La2AuO2F3 (P-3m1) by HSE06 → mean atomic volume 16.1 Å3/atom
elpasolite K2NaScF6 by r2SCAN → net magnetization 0.00 μ_B/atom
ε-FeO(OH) by r2SCAN+U+rVV10 → theoretical bandgap energy 2.22 eV
ZnGeF6 (R3) by HSE06 → E_f -2.54 eV per atom
brannerite-type ZnV2O6 (C2/m) by HSE06 → theoretical bandgap energy 3.82 eV [measured: band gap 2.09 eV (powder, diffuse reflectance)]
PbSe (I213) by PBE → mean atomic volume 28.0 Å3/atom [measured: PbSe (Fm-3m): volume 28.71 Å³/atom (diffraction)]
CoAsO4 (P312) by r2SCAN+U → mean atomic volume 9.7 Å3/atom
TbPt2B (P6222) by PBE (remark: 4f moments left out) → net magnetization 0.00 μ_B/atom